| Formula | Space group | Case | Theory | Remark | Result | expt. |
|---|---|---|---|---|---|---|
| (110) tetragonal HfTiSb surface | I4/mmm | - | r2SCAN meta-GGA | - | WF 3.27 eV | - |
| tetragonal Al2SiSe | I-42d | - | Boltzmann equation in r2SCAN | - | relative coherence contribution to the lattice thermal conductivity at 300 K (BTE, r2SCAN) 0.78 %; max/min LTC anisotropy at 300 K (DFT-r2SCAN + BTE) 1.06; smallest principal value of the lattice thermal conductivity tensor at 300 K from the Boltzmann transport equation with r²SCAN 17.45 W/m·K; r2SCAN Boltzmann-equation mean phonon linewidth relative to frequency at 300 K 0.77 %; Tr(κL)/3 at 300 K from DFT (r2SCAN) and the Boltzmann transport equation 18.15 W/m·K; r²SCAN κl,avg at T = 300 K and grain size d = 20 nm 4.14 W/m·K | - |
| (110) tetragonal Ag2ZnSnS4 surface | I-42m | - | r2SCAN meta-GGA | - | surface formation energy 0.47 J m⁻² | - |
| Na5Nd4Si4O16F | I-4 | - | DD-r2SCANH | 4f levels left out | calculated bandgap 8.29 eV | - |
| orthorhombic ZrTi2Ge | Cmcm | - | DFT (PBEsol) | - | mean atomic volume 17.4 Å³/atom | - |
| monoclinic AlV3O6 | C2 | gap: own, wavelength: 193, period: 100, width: 30, height: 150 | Meep, on r2SCAN+U | - | wire-grid polarizer extinction ratio at 193 nm 24.1 dB; wire-grid transmittance T at λ = 193 nm 27 % | - |
| (112) tetragonal CsTlMnCl4 surface | P4/nmm | - | r2SCAN+U | - | surface formation energy 0.19 J m⁻² | - |
| orthorhombic La4P3Br | Cmmm | - | isotropic Eliashberg theory in r2SCAN | - | superconducting Tc within the isotropic approximation to Eliashberg theory 0.0 K | - |
| triclinic Ca3Al3N5 | P-1 | - | r2SCAN meta-GGA | - | mean atomic volume 13.2 Å³/atom | - |
| orthorhombic LiNiMnO4 | Imma | temperature: 300 | Boltzmann equation in the hybrid HSE06 | without scattering by spins, k-mesh untested | direction-averaged lattice thermal conductivity κ_lat at 300 K from the HSE06 phonon BTE 24.68 W/m·K; κL along the lowest-κ direction at 300 K (HSE06, BTE) 19.99 W/m·K; HSE06 Boltzmann-transport lattice thermal conductivity anisotropy (highest/lowest direction) at 300 K 1.36 | - |
| hexagonal BaAuP | P6_3/mmc | - | r2SCAN meta-GGA | - | RMS Fermi velocity vF,rms 3.94 10⁵ m/s; ωp (E ∥ a) 1.21 eV; plasma frequency along the b axis 1.21 eV; ωp (E ∥ c) 0.60 eV | - |
| orthorhombic MnNi5 | Cmmm | - | r2SCAN meta-GGA | - | site magnetic moment (max.) 3.54 μ_B; magnetization 1.24 T; energetic preference for ferromagnetism over the lowest-lying alternative ordering 54 meV per magnetic atom | - |
| VB2O4 | C2/c | - | r2SCAN+U | - | thermal-conductivity-weighted median phonon mean free path Λ50 at 300 K (Boltzmann transport, r2SCAN with Hubbard U) 85.5 nm; four-phonon scattering fraction for heat-carrying modes at 300 K from the Boltzmann transport equation with r2SCAN+U 2.2 % | - |
| TeO3 | R-3c | (11-20) surface | r2SCAN meta-GGA | - | surface formation energy 1.40 J m⁻² | - |
| hexagonal La5Ge3 | P6_3/mcm | - | r2SCAN, harmonic | - | lowest zone-centre optical mode frequency calculated with r2SCAN (negative if imaginary) -37 cm⁻¹; largest vibrational wavenumber at the Brillouin-zone centre (r2SCAN, LO shift omitted) 153 cm⁻¹; lowest wavenumber of the cell-doubling phonons calculated with r2SCAN (negative if imaginary) -34 cm⁻¹; frequency of the leading phonon instability in r²SCAN (negative, 0 if no mode is unstable) -37 cm⁻¹; ω_max (r2SCAN) 155 cm⁻¹ | - |
| rhombohedral Ba3(PO4)2 | R-3m | - | r2SCAN meta-GGA | - | magnetic moment per atom 0.00 Bohr magnetons per atom | - |
| (111) orthorhombic Zr2CuSi4 surface | Cmcm | - | r2SCAN meta-GGA | - | surface formation energy 1.82 J m⁻² | - |
| tau-boride Nb2Co21B6 | - | - | r2SCAN meta-GGA | - | mean atomic volume 9.8 Å³/atom | - |
| orthorhombic NaHf4N5 | Immm | - | the bands' velocities (r2SCAN, with PBEsol's spin-orbit correction) | - | plasma frequency (r2SCAN, with any SOC correction) 4.50 eV | - |
| double perovskite Ba2NiMoO6 | - | - | Boltzmann equation in r2SCAN+U | - | relative contribution of phonon coherences to the lattice thermal conductivity at 300 K (BTE, r2SCAN+U) 5.00 %; r2SCAN+U BTE mode-averaged phonon linewidth normalized by frequency at 300 K 1.50 % | - |
| (112) β-HgCrO4 surface | - | without spin polarization | r2SCAN+rVV10 | - | ionization potential (IP) 7.45 eV | - |
| trigonal BiCuTe2 | P3m1 | - | r2SCAN meta-GGA | - | mean atomic volume 29.6 Å³/atom | - |
| rhombohedral Ho3CrO6 | R-3 | - | r2SCAN meta-GGA | - | mass density 8.10 g/cm^3; decomposition energy ΔEd (compound minus competing phases) 28 meV atom⁻¹ | - |
| Pb3As2 | R-3m | - | r2SCAN+rVV10 | - | enthalpy of formation -0.10 eV atom⁻¹ | - |
| orthorhombic Cu3TaSe2S2 | Cmm2 | - | r2SCAN meta-GGA | - | mass density 5.68 g/cm^3; decomposition energy ΔEd (compound minus competing phases) -2 meV atom⁻¹; E_coh per atom 4.49 eV atom⁻¹ | - |
| rhombohedral Zr3N | R-3c | - | r2SCAN meta-GGA | - | mass density 6.55 g/cm^3; decomposition energy ΔEd (compound minus competing phases) 13 meV atom⁻¹; E_coh per atom 6.49 eV atom⁻¹; DOS(EF) 0.78 per eV per atom | - |
| monoclinic CsBSe3 | P2_1/c | - | r2SCAN+rVV10 | - | mean atomic volume 28.2 Å³/atom | volume 28.56 Å³/atom (diffraction) |
| Sr2ZnOsO6 | P21/c | - | r2SCAN meta-GGA | - | mass density 7.08 g/cm^3; decomposition energy ΔEd (compound minus competing phases) -3 meV atom⁻¹; E_coh per atom 5.18 eV atom⁻¹; DOS(EF) 0.43 per eV per atom | - |
| Ca2In2SeS4 | P-3m1 | (0001) surface | r2SCAN+rVV10 | - | ionization potential (IP) 5.54 eV | - |
| La2Bi4O9 | C2 | - | r2SCAN+rVV10 | - | enthalpy of formation -2.14 eV atom⁻¹ | - |
| tetragonal NaAgGa2O4 | I-4 | - | ensemble Monte Carlo (on r2SCAN's valleys corrected by HSE06) | - | MC-simulated electron mobility μn along the applied field 150 cm²/Vs; average energy per electron in an electric field of 300 kV/cm 0.468 eV; mean electron velocity over the first 50 nm of travel (E = 300 kV/cm) 1.92 10⁷ cm/s; electron vd (300 kV/cm) 2.17 10⁷ cm/s | - |
| monoclinic La3Cu2In3 | C2/m | - | r2SCAN meta-GGA | - | magnetic moment per atom 0.00 Bohr magnetons per atom | - |